InPb₂Se₄Tl in Cmcm
functional: r2SCAN+rVV10
volume: 30.3 Å³ per atom

rhombohedral La₂MnNiO₆
functional: r2SCAN+U fit to orders, mean field
mean-field Curie temperature by the fit to orders: 381 K

Mn2VO6 in P42/mnm
functional: r2SCAN+U
largest atomic moment: 2.72 μB
magnetisation: 0.95 T
lead of parallel spins over the best other order: 16 meV per magnetic atom

MoNi₄V in Pmmm
functional: DFT (r2SCAN)
magnetic moment: 0.00 μB per atom

CsHg₂I₅ in R32
functional: r2SCAN+rVV10
magnetic moment: 0.00 μB per atom

CoF₆Ge in R3̄
functional: r2SCAN+U
magnetic moment: 0.00 μB per atom

NaO₆Si₂V in C2/c, double counting: following, kelvin: 600
functional: PBEsol+DMFT at 600 K, paramagnetic
gap of the paramagnet by DMFT: 1.5 eV
paramagnet's largest lasting local moment along one axis by DMFT: 2.0 μB
largest instantaneous local moment along one axis by DMFT: 2.15 μB

Heusler MnRh₂Si
functional: DFT (r2SCAN)
largest atomic moment: 3.82 μB
magnetisation: 1.11 T
size of the spin polarisation at Fermi level: 85 %
lead of parallel spins over the best other order: 96.1 meV per magnetic atom

Cr₂O₆Ru in P4₂/mnm
functional: DFT (PBE)
shear modulus: 96 GPa
Young's modulus: 252 GPa

KLa₂O₆Os in P2₁/c
functional: DFT (r2SCAN)
magnetic moment: 0.00 μB per atom

F₂LiO₂Ru in I4₁md, transition: Néel
functional: r2SCAN linear response
Curie-Weiss temperature by linear response: -931 K
magnon bandwidth by linear response: 315 meV
magnon speed by linear response: 103.1 km/s

AsCoCr in P6̄2m
functional: DFT (r2SCAN)
formation energy: -0.22 eV per atom

NOSbTh₂ in Cmme
functional: hybrid DFT (HSE06)
formation energy: -2.37 eV per atom

CaIn₂Pt₄ in I4/mcm, no spin
functional: DFT (r2SCAN)
formation energy: -0.68 eV per atom

AuCs₅Sn₄ in Cc
functional: DFT (r2SCAN)
volume: 52.8 Å³ per atom

Li₂NiO₄Pt in P2/m
functional: r2SCAN+U
volume: 9.3 Å³ per atom

NH4I7 in R3m
functional: hybrid DFT (HSE06)
calculated band gap: 1.99 eV

orthorhombic RuTe₂
functional: DFT (r2SCAN)
volume: 23.1 Å³ per atom
lab value: volume = 22.66 Å³/atom (diffraction)

PtGaI7 in P-1
functional: r2SCAN+D4
density: 5.48 g/cm³

LaSbSc in I4/mmm
functional: r2SCAN+rVV10
formation energy: -1.05 eV per atom

antiperovskite NSbSr₃ in Pm3̄m
functional: DFT (r2SCAN)
density: 4.75 g/cm³
energy above competing phases: -99 meV/atom
cohesive energy: 3.68 eV/atom

CuZnBS3 in C2221
functional: PBEsol, on the structure from r2SCAN, of the electrons alone
refractive index in PBEsol: 2.770
birefringence in PBEsol: 0.090

Au₃Bi₂CsNa₂ in P3̄m1
functional: r2SCAN+rVV10
formation energy: -0.26 eV per atom

C₃Ge₄Mn₆Th₄ in C2/m
functional: DFT (r2SCAN)
volume: 17.5 Å³ per atom